Crystal; Symmetry; Case; Method; Remark; Result; experimental value
hexagonal LiO; P6₃/mmc, no. 194; -1.5% strain applied along the [1-100] axis; DFT-HSE06; -; calculated E_gap 4.60 eV; unstrained LiO (P63/mmc): optical gap 3.0 eV (powder, 295 K, UV/Vis diffuse reflectance)
BaAl₂SnO₆; R-3, no. 148; -; DFT-HSE06; -; V/N 14.1 Å^3/atom; -
RuIr₈; I4/mmm, no. 139; -; GFN1-xTB (tight binding); -; lowest zone-centre optic mode frequency (negative when imaginary) 38.87 cm⁻¹; -
Mg2Zn3S2Se3; Imm2; +1% biaxial strain in the (010) plane; DFT-r2SCAN; -; calculated E_gap 2.43 eV; -
Ba₂TlPCl₂; P-6m2, no. 187; -2.25% strain along [1-100], no Poisson relaxation; rev-vdW-DF2; -; lowest zone-centre optic mode frequency (negative when imaginary) 26.63 cm⁻¹; -
Cu₄ZnCdSn₂S₈; C2, no. 5; -; DFT-HSE06; -; "cell parameter a 7.772 angstrom; length of lattice vector b 11.04 angstrom; unit-cell edge length c 7.783 angstrom; ρ 4.603 g/cc; avg. NN distance r_NN 2.357 angstrom; β (conventional cell) 90.01 deg"; -
GaB₃N₂P₂; -; freestanding sheet; GW (G₀W₀@r2SCAN); -; calculated E_gap 3.30 eV; -
TiZnGa₂; P4/mmm, no. 123; -; HSE03; -; "density of states within about 0.2 eV of the Fermi energy 0.241 states/eV per atom; average Fermi velocity 7.809 10⁵ m/s; Hill-averaged shear modulus G_H 73.15 GPa; Young's modulus E in the Hill approximation 180.1 GPa; C11 212.9 GPa; C12 56.76 GPa"; -
HfMoZr₄N₆; Pm, no. 6; +2.4% strain along [001], no Poisson relaxation; PBEsol+DMFT; -; "highest long-lived on-site d-electron moment in the paramagnetic (PM) phase 0.192 μB; max. d-shell μ_inst 1.637 μB; ratio of the quasiparticle effective mass to the band mass 1.083"; -
Pb₃Sn₂S₂Te₃; R3m, no. 160; -; DFT-r2SCAN; -; enthalpy of formation -0.45 eV per atom; -
P4SO6; P21/c; at 2 GPa; rVV10; -; m_e* 1.32 m_e; -
SrV₂O₅; Pmmn, no. 59; -; DFT-HSE06; -; largest single-site spin moment (m_max) 0.774 μB; -
Ta₅VRhNi; P1, no. 1; -; DFT-r2SCAN; -; "cell parameter a 4.988 angstrom; length of lattice vector b 5.064 angstrom; unit-cell edge length c 5.080 angstrom; ρ 14.46 g/cc; avg. NN distance r_NN 2.582 angstrom"; -
CsAlTe2; Immm; at 2 GPa; DFT-r2SCAN; -; V/N 37.2 Å^3/atom; -
Ag₂NiAu₉; C2/m, no. 12; -; DFT-PBEsol; doubtful: the k-mesh, or the interpolation on it, may be too coarse; "cell parameter a 13.97 angstrom; length of lattice vector b 5.675 angstrom"; -
Ca₄Pd₂Au; R-3m, no. 166; -; PET-OMAD-S (machine-learned potential); -; B_0 46 GPa; -
Sc2InGaN4; Ima2; -; PET-OMat-S (machine-learned potential); -; enthalpy of formation -0.91 eV per atom; -
PdF2; Fm-3m; -; SCAN+rVV10; -; enthalpy of formation -1.02 eV per atom; PdF2 (P42/mnm): formation enthalpy -495 kJ/mol, or -1.71 eV per atom (at 298 K, by solution calorimetry)
YRh2AlGe; P4/nmm; -; PBEsol+DMFT; -; "highest long-lived on-site d-electron moment in the paramagnetic (PM) phase 0.031 μB; max. d-shell μ_inst 1.195 μB; ratio of the quasiparticle effective mass to the band mass 1.038"; -
TaRu2P2; P-3m1; -; DFT-r2SCAN; -; V/N 14.8 Å^3/atom; -
MoGe2; Pnma; -; DFT-PBEsol; -; V/N 15.5 Å^3/atom; volume 15.65 Å³/atom (diffraction)
C₄H₉NO₄Se; Pc, no. 7; 4 GPa; HISS; -; m_e* 1.65 m_e; -
PbAs; C2/m, no. 12; -4.5% strain applied along the [001] axis; DFT-HSE06; -; calculated E_gap 0.00 eV; -
AuLi₂S₂; I4/mmm, no. 139; -; r2SCAN+D3(BJ); -; density of states within about 0.2 eV of the Fermi energy 0.338 states/eV per atom; -
In4Al2NAs5; Pm; -; MACE-MPA-0 (machine-learned potential); without LO-TO splitting; highest-frequency Γ mode without LO–TO splitting 449 cm⁻¹; -
Ag₂SnS₂Te; Cmc2₁, no. 36; +1.5% strain applied along the [100] axis; DFT-r2SCAN; -; "ΔE vs. the undeformed cell 0.719 meV/atom; uniaxial stress σ (positive in tension) 0.594 GPa"; -
Sr₂Cu₂SnSe₅; C2/m, no. 12; -; DFT-r2SCAN; -; "ρ 5.681 g/cc; avg. NN distance r_NN 2.644 angstrom; cell parameter a 13.11 angstrom; length of lattice vector b 4.083 angstrom; unit-cell edge length c 10.06 angstrom; β (conventional cell) 117.7 deg"; -
TaCo2Al; Fm-3m; +0.5% biaxial strain in the (001) plane; DFT-r2SCAN; -; "density of states within about 0.2 eV of the Fermi energy 0.203 states/eV per atom; average Fermi velocity 4.841 10⁵ m/s; spin polarisation of the electronic states near the Fermi level 100 %; largest single-site spin moment (m_max) 1.169 μB; ΔE vs. the undeformed cell 0.684 meV/atom; average in-plane stress (tensile positive) 1.746 GPa"; unstrained TaCo2Al (Fm-3m): ordered moment 0.75 μB (for Co)
Hf₃Si₂; P4/mbm, no. 127; -; DFT (LDA); -; density of states within about 0.2 eV of the Fermi energy 0.729 states/eV per atom; -
AsN₉; R-3, no. 148; same cell size and shape as SbN₉; HSE06+D3; -; "calculated lowest direct bandgap 4.559 eV; directionally averaged hole effective mass (harmonic mean) 2.208 m_e"; -
YMnFeSi₂; F222, no. 22; -; DFT-PBEsol; -; "density of states within about 0.4 eV of the Fermi energy 0.750 states/eV per atom; spin polarisation of the electronic states near the Fermi level -36.08 %; largest single-site spin moment (m_max) 1.833 μB"; -
Al3Y3AgCuZn; P-6; -; mBEEF; -; density of states within about 0.2 eV of the Fermi energy 0.489 states/eV per atom; -